How well do first-principles methods describe K2ReF8 (Pnma)?

### Volume
| source | value | notes |
|---|---|---|
| r²SCAN+rVV10 | 13.73 Å³/atom | calculated |
| r2SCAN | 14.25 Å³/atom | calculated |
| lab | 14.98 Å³/atom | diffraction |

### Density
| source | value | notes |
|---|---|---|
| r2SCAN | 4.41 g/cm³ | calculated |
| r²SCAN+rVV10 | 4.58 g/cm³ | calculated |
| lab | 4.35 g/cm³ | - |